Simulation summary

We ran r²SCAN+U, with HSE06's ε∞ on Sr2CuO3 (space group Immm) and found that its highest phonon frequency at Γ with the non-analytical term correction is 616 cm-1 and its Δn(0) is 0.37.

When RaAu2SnS4 (space group I222) is calculated with r²SCAN, the bulk modulus K is 30 GPa.

We ran r²SCAN on CsCu2Au3 (space group P6/mmm) and found that its bulk modulus K is 67 GPa.

When CuB3P2S2 (space group P-4m2) is calculated with HSE (remark: without LO-TO splitting), the top zone-centre optical mode is 824 cm-1.

When a (10-10)-oriented surface of wurtzite indium antimonide is calculated with r²SCAN, the VBM depth below vacuum is 4.7 eV. Experimentally, InSb (F-43m) has an ionisation energy of 4.8 eV (photoemission threshold).

We ran r²SCAN on a (010)-oriented surface of Cu2MnSnO4 (space group P2/m) (remark: may be polar) and found that its surface formation energy is 0.7 J/m².

When Na2BiNi2V3O12 (space group I41/acd) (temperature: 300) is calculated with Boltzmann equation in r²SCAN+U (remark: without scattering by spins), the κl,avg (300 K, phonon BTE, r2SCAN+U) is 1.50 W/mK, the lowest directional κL at 300 K (r2SCAN+U, phonon BTE) is 1.42 W/mK and the κL,max/κL,min at 300 K from the r²SCAN+U phonon BTE is 1.08.

We ran r²SCAN on HfPtSi (space group F-43m) and found that its average volume per atom is 19 Å³ per atom. In experiments on HfPtSi (Pnma), the volume is 15.91 Å³/atom (diffraction).

We ran r²SCAN+rVV10 on CdSb2O4 (space group P2_1/m) and found that its ΔHf is -1.4 eV atom⁻¹.

When GaHf2SbO8 (space group Immm) (temperature: 300) is calculated with Boltzmann equation in the hybrid HSE06, the HSE06-BTE ⟨κl⟩ at 300 K is 17.38 W/mK, the HSE06 lattice thermal conductivity along the least conductive direction at 300 K is 15.0 W/mK, the κL,max/κL,min at 300 K (HSE06, BTE) is 1.31, the HSE06-BTE average phonon linewidth normalized by frequency at 300 K is 1.61 % and the wave-like tunneling fraction of κL at 300 K from the Boltzmann transport equation with HSE06 is 2.40 %.

When B2AsP (space group I-42d) is calculated with r²SCAN, the optical dielectric constant calculated with r2SCAN is 9.12.

When a (110)-oriented surface of Ir3Ga3Ge4 (space group Im-3m) is calculated with r²SCAN, the E_vac − EF is 4.5 eV.

We ran r²SCAN+rVV10 on CuAsTe2 (space group C2/m) and found that its total magnetic moment per atom is 0.0 μB/atom.

When a (10-10)-oriented surface of Li3Hg5Bi (space group P-62m) is calculated with GGA-PBEsol, the E_vac − EF is 4.1 eV.

When Ca4ZrN3 (space group P2_1/m) is calculated with r²SCAN, the average volume per atom is 19 Å³ per atom.

When ZrSn2O6 (space group Cmmm) is calculated with r²SCAN, the bulk modulus K is 208 GPa.

We ran HSE06+D3 on AgCu2AsSe4 (space group I-42m) and found that its average volume per atom is 22 Å³ per atom.

We ran r²SCAN+rVV10 on LaBi2 (space group Pnnm) and found that its average volume per atom is 32 Å³ per atom.

We ran Boltzmann equation in the hybrid HSE06, with Sr's mass set to 232 on SrThV2O8 (space group I-4) (temperature: 300, mass of: Sr, mass: 232.0) and found that its ⟨κl⟩ (300 K, BTE, HSE06, one element assigned a different mass) is 3.25 W/mK, its phonon thermal conductivity κph in the best heat-conducting direction at 300 K from HSE06 Boltzmann transport, with the mass of one atomic species altered is 3.50 W/mK, its phonon thermal conductivity κph in the lowest-κ direction at 300 K, from the Boltzmann equation with the HSE06 hybrid functional and a modified mass for one element is 2.74 W/mK, its κL,max/κL,min at 300 K (HSE06 phonon BTE, mass of one element altered) is 1.28, its HSE06-BTE mean phonon thermal conductivity κph at 300 K with no isotope disorder and the mass of one element substituted is 3.25 W/mK and its mean relative phonon linewidth at 300 K (BTE, HSE06, one element's mass changed) is 2.28 %.

We ran r²SCAN on Ca3LaO4 (space group I4_132) and found that its smallest principal plasma frequency ħω_p is 2.43 eV, its Ep,mid/Ep,max of the three principal plasma energies is 1, its solar absorptance αs (flat surface) is 62 %, its T_vis (daylight, 10 nm thick film) is 94 %, its plasmonic quality factor −ε1/ε2 at 633 nm is 0.07 and its R at 633 nm is 19 %.

We ran r²SCAN on the (10-10) surface of Mg4P6N12Te (space group R3m) (remark: may be polar) and found that its surface formation energy is 1.9 J/m².

When Rb2In6As4Se (space group Fmm2) is calculated with HSE, the computed minimum direct energy gap is 1.20 eV.

When Pt2TiO6 (space group Pbcn) is calculated with HSE, the computed minimum direct energy gap is 2.76 eV and the computed fundamental gap including spin–orbit effects is 2.69 eV.

We ran r²SCAN on a (0001)-oriented surface of Ag2Ti4O9 (space group P-3c1) (remark: may be polar) and found that its surface formation energy is 1.8 J/m².